DFT results

| crystal | space group | case | theory | remark | result | lab value |
|---|---|---|---|---|---|---|
| wurtzite cadmium(II) sulfide | P6<sub>3</sub>mc, hexagonal | -1.5% biaxial strain in the (0001) plane | PET-OMat-S (machine-learned potential) | - | volume per atom 25.7 Å³/atom | unstrained CdS (P63mc): volume 25.12 Å³/atom (diffraction) |
| metallic rhodium | Fm-3m, cubic | - | DFT-PBEsol | - | near-Fermi-level density of states (DOS, window half-width ≈ 0.2 eV) 1.350 states/eV per atom; mean Fermi velocity ⟨v<sub>F</sub>⟩ 5.914 10⁵ m/s; G<sub>Hill</sub> 180.9 GPa; Young's modulus E in the Hill approximation 452.6 GPa; second-order elastic constant C<sub>11</sub> 486.5 GPa; second-order elastic constant C<sub>12</sub> 211.4 GPa | shear modulus 153 GPa, Young's modulus 379 GPa (fcc), C11 413 GPa (fcc, 300 K), C12 193.5 GPa (single crystal, 300 K) |
| In3AlO6 | R3 | -0.8% biaxial strain in the (0001) plane | HSE06@PBE | - | computed minimum vertical band gap 3.696 eV | - |
| In<sub>4</sub>Cu<sub>7</sub>Ni | P-3m1, trigonal | at 16 GPa | DFT-r2SCAN | - | lattice parameter along the a axis 4.178 Å; c-axis lattice parameter 10.46 Å; mass per unit volume 10.12 g/cm^3; average nearest-neighbour interatomic distance 2.542 Å; minimum distance from Cu to its nearest neighbors 2.513 Å; longest Cu–neighbour distance in the first coordination sphere 2.982 Å | - |
| Ba2HfZrO6 | P4/mmm | -0.8% biaxial strain in the (110) plane | DFT-PBEsol | - | lowest zone-center optical phonon frequency (negative if imaginary) 78.61 cm-1; ⟨ε<sub>∞</sub>⟩ 4.831; zero-frequency electronic refractive index (directional average) 2.198 | - |
| ScHF<sub>2</sub> | P4/mmm, tetragonal | - | SevenNet-0 (machine-learned potential) | - | volume per atom 17.0 Å³/atom | - |
| Ge<sub>2</sub>SbGaTe<sub>5</sub> | P3m1, trigonal | +2% biaxial strain in the (0001) plane | rev-vdW-DF2 | - | E(ε) − E(0) 3.977 meV atom⁻¹; direction-averaged in-plane stress σ<sub>ip</sub> (positive for tension) 1.206 GPa | - |
| CaAg<sub>2</sub>SiO<sub>4</sub> | I-42m, tetragonal | - | DFT-PBEsol | - | volume per atom 13.2 Å³/atom | - |
| cubic scandium mononitride | - | - | WC | - | near-Fermi-level density of states (DOS, window half-width ≈ 0.2 eV) 0.028 states/eV per atom; G<sub>Hill</sub> 167.5 GPa; Young's modulus E in the Hill approximation 398.1 GPa; second-order elastic constant C<sub>11</sub> 429.2 GPa; second-order elastic constant C<sub>12</sub> 104.4 GPa; second-order elastic constant C<sub>44</sub> 171.1 GPa | - |
| SnGe<sub>3</sub>Si<sub>2</sub>N<sub>8</sub> | Imm2, orthorhombic | +2% biaxial strain in the (001) plane | HSE06@PBE | - | computed E<sub>gap</sub> 3.19 eV | - |
| Mo<sub>3</sub>TaS<sub>5</sub>Se<sub>3</sub> | P3m1, trigonal | - | PET-OMat-S+D3(BJ) (machine-learned potential) | - | volume per atom 18.6 Å³/atom | - |
| ScLaCdO<sub>4</sub> | I4mm, tetragonal | - | DFT-PBEsol | - | mass per unit volume 6.021 g/cm^3; average nearest-neighbour interatomic distance 2.029 Å; lattice parameter along the a axis 4.087 Å; c-axis lattice parameter 11.90 Å; average nearest-neighbor distance at the 5-coordinate Cd site 2.156 Å | - |
| In2SeS | - | sheet | WC | - | electron affinity (EA) 4.43 eV | - |
| AlScTe<sub>2</sub>H<sub>2</sub> | Pmm2, orthorhombic | at 12 GPa | PET-OMat-S (machine-learned potential) | doubtful: it relaxed to a cell whose proportions differ from the given one's by over 8% | volume per atom 14.5 Å³/atom | - |
| L12 Rh<sub>3</sub>Zr | - | - | DFT (LDA) | - | near-Fermi-level density of states (DOS, window half-width ≈ 0.2 eV) 0.870 states/eV per atom; mean Fermi velocity ⟨v<sub>F</sub>⟩ 4.447 10⁵ m/s | - |
| W<sub>2</sub>SiGe | C2/m, monoclinic | - | DFT-PBEsol | doubtful: it relaxed to a cell whose proportions differ from the given one's by over 8% | formation energy from the elements 0.27 eV atom⁻¹ | - |
| MoWSe<sub>4</sub> | - | atomically thin sheet, -1.2% biaxial strain in its plane | DFT-PBEsol | - | E(ε) − E(0) 4.540 meV atom⁻¹; average in-plane stress (tensile positive) -1.869 N/m | - |
| SnMgO2 | P4mm | - | HSE06@PBE | - | computed E<sub>gap</sub> 2.25 eV | - |
| BC<sub>2</sub>N | P222<sub>1</sub>, orthorhombic | -2.4% biaxial strain in the (010) plane, other dimensions held | PBE0 | - | computed minimum vertical band gap 4.149 eV | - |
| Mg2MoC2F | P-6m2 | - | PET-MAD-S 1.6 (machine-learned potential) | without LO-TO splitting | top zone-centre optical mode 707 cm-1 | - |
| orthorhombic chromium monoboride | - | - | DFT (LDA) | - | near-Fermi-level density of states (DOS, window half-width ≈ 0.2 eV) 0.678 states/eV per atom; mean Fermi velocity ⟨v<sub>F</sub>⟩ 3.349 10⁵ m/s | - |
| magnesium sulphide | F-43m, cubic | +0.75% uniaxial strain along [111] | DFT-r2SCAN | without LO-TO splitting | top zone-centre optical mode 335 cm-1 | unstrained MgS (Fm-3m): highest zone-centre phonon 240 cm⁻¹ (infrared spectroscopy) |
| VNb<sub>3</sub>TaN<sub>5</sub> | Cm, monoclinic | -1.2% biaxial strain in the (001) plane | PET-OMat-S (machine-learned potential) | - | volume per atom 10.4 Å³/atom | - |
| VW<sub>2</sub>ZrSi<sub>4</sub> | Pmm2, orthorhombic | at 4 GPa | DFT-PBE | - | computed E<sub>gap</sub> 0.00 eV | - |